When a neutral Ag self-interstitial in Mg2Au9Ag (P4/mmm, No. 123) (pure-element reservoirs, 48-atom supercell) is calculated with r2SCAN, the formation energy is 3.22 eV.
We ran optB88-vdW on the (11-20) facet of Hf2TaC2N (P3m1, No. 156) (d_slab = 8.0 Å) and found that its density of states within about 0.2 eV of the Fermi level is 0.423 states/eV per atom.
We ran PBEsol on the (100) surface of Cd2Zn3S2Se3 (Imm2) (8.0 Å film) and found that its ionization energy is 5.70 eV.
We ran PET-OMAD-S+D3(BJ) (machine-learned potential) on Bi3SbS2Te4 (Pm) and found that its lowest optical phonon at the zone centre (negative if imaginary) is 36.87 cm⁻¹.
We ran mBEEF on the (11-20) facet of NbCu2 (P6/mmm, No. 191) (d_slab = 6.4 Å) and found that its calculated band gap is 0.00 eV.
When the (100) facet of Ca2SnO4 (Pbam, No. 55) (d_slab = 11.5 Å) is calculated with MACE-MPA-0 (machine-learned potential), the surface energy is 1.52 J/m2.
When a Sr-on-Ca substitution in Ca2YCu4Ge4 (C2/m, No. 12) (site fraction 1/6) is calculated with HSE06, the density of states within about 0.4 eV of the Fermi level is 0.340 states/eV per atom.
When an I-on-Te substitution (site 1 of 3) in Hf2TiTe6 (P-3m1, No. 164) (site fraction 1/24) is calculated with BEEF-vdW, the substitution energy is -0.17 eV.
We ran PBEsol+D3(BJ) on the (100) facet of AgIBr2 (C2/m, No. 12) (d_slab = 7.4 Å) (remark: doubtful: it includes the strain energy of another functional's geometry) and found that its surface energy is 0.25 J/m2.
When Zr2CrZn (P4/mmm, No. 123) is calculated with LDA (remark: doubtful: it includes the strain energy of another functional's geometry), the formation energy is -0.03 eV/atom.
We ran r2SCAN on Os substituting for Fe (site 2 of 3) in Hf6Fe5Ni (C2/m) (1 in 10) and found that its lattice constant a is 7.685 Å, its lattice constant b is 13.36 Å, its lattice constant c is 4.450 Å, its mean distance from the doped site to its 8 nearest neighbours is 2.750 Å and its change in volume per atom is 1.258 %.
We ran HSE06 on AgCNS (Pnnm, No. 58) and found that its calculated widest gap near the Fermi level is 3.415 eV and its calculated gap between filled and empty levels is 3.415 eV. In experiments on AgCNS (C2/c), the band gap is 3.4 eV (powder, nanostructure, diffuse reflectance).
When a (10-10) thin film of K2AlF6 (roughly 10 angstroms thick, using the ordered phase's crystallographic axes, outermost potassium atoms replaced by rubidium) is calculated with PBEsol, the mean distance to the nearest neighbour is 2.018 Å, the height between the outermost atoms is 8.019 Å and the distance from a replaced site to the nearest atom of the rest of the film is 2.763 Å.
When a neutral As vacancy (site 3 of 3) in In6PAs5 (R3) (48-atom cell, from the pure elements) is calculated with PET-OMat-S (machine-learned potential), the formation energy is 2.23 eV.
We ran PET-OMat-S (machine-learned potential) on Hf substituting for Ti (site 2 of 2) in Ti2WMoC3 (P1) (1 in 8) and found that its substitution energy is 0.10 eV.
When CaRuIrSi2 (I-4m2) is calculated with PET-OMat-S (machine-learned potential), the lowest optical phonon at the zone centre (negative if imaginary) is 158.0 cm⁻¹.
We ran r2SCAN on a neutral S vacancy (site 1 of 2) in AgS2 (P2/c) (24-atom cell) and found that its calculated widest gap near the Fermi level is 1.088 eV and its calculated gap between filled and empty levels is 0.157 eV.
When a P-on-Ti substitution in tetragonal PbTiO3 (P4mm, No. 99) (site fraction 1/8) is calculated with r2SCAN, the largest spin moment on one atom is 0.115 μB.
When a neutral Ge self-interstitial in Ge5Si2C9 (Pm, No. 6) (pure-element reservoirs, 32-atom supercell) is calculated with OFR2 (remark: doubtful: it includes the strain energy of another functional's geometry), the formation energy is 3.18 eV.
When Al substituting for Sn in cotunnite-type SnCl2 (Pnma) (1 in 8) is calculated with rev-vdW-DF2, the lattice constant a is 7.886 Å, the lattice constant b is 4.171 Å, the lattice constant c is 9.519 Å, the mean distance from the doped site to its 7 nearest neighbours is 2.801 Å and the change in volume per atom is 0.736 %.
We ran r²SCAN+D3(BJ) on the (010) surface of Ba2HfOS3 (Immm) (12.4 Å film) and found that its calculated smallest direct gap is 1.683 eV.
When the (100) facet of YMn2B2 (I4/mmm, No. 139) (d_slab = 3.4 Å) is calculated with HSE06, the calculated band gap is 0.00 eV.
When TiFeSi (Pnma) is calculated with PBEsol+SOC, the density of states within about 0.4 eV of the Fermi level is 0.569 states/eV per atom.
We ran HSE06 on Sn substituting for Ga in RuCoGaGe (F-43m) (1 in 8) (remark: doubtful) and found that its substitution energy is 1.88 eV.
When a sheet of Hf4S7Se (Cm) (2 layers) is calculated with HSE06+D3(BJ), the electron affinity is 4.93 eV.
We ran HSE06+D3(BJ) on a neutral S vacancy (site 1 of 4) in Ti2WMoS8 (Imm2, No. 44) (pure-element reservoirs, 24-atom supercell) (remark: doubtful: it includes the strain energy of another functional's geometry) and found that its formation energy is 4.21 eV.
When a neutral Pd vacancy (next to 2 Al and 10 Pd) in Pd7Al (Fm-3m, No. 225) (32-atom simulation cell, Al-rich chemical potentials) is calculated with HSE06 (remark: doubtful: it includes the strain energy of another functional's geometry), the formation energy is 0.84 eV.
We ran HSE06 on the (010) surface of HfZrGe2 (Pmc21) (5.3 Å film) (remark: doubtful: it includes the strain energy of another functional's geometry) and found that its surface energy is 2.25 J/m2.
We ran HSE06 on the (11-20) facet of Cs2PbF6 (P-3m1, No. 164) (d_slab = 12.8 Å) and found that its mean distance to the nearest neighbour is 2.276 Å, its distance between the film's outermost nuclei is 12.28 Å and its shortest distance between two atoms is 2.030 Å.
We ran r2SCAN on a S-on-At substitution in Ca2SbAt (R-3m, No. 166) (site fraction 1/7) and found that its substitution energy is 0.40 eV.
When a two-dimensional (2D) nanosheet of HfS2 is calculated with TM, the ionization energy is 6.50 eV.
When Ca2Pd7GaP3 (I-4m2, No. 119) is calculated with WC, the density of states within about 0.4 eV of the Fermi level is 0.408 states/eV per atom.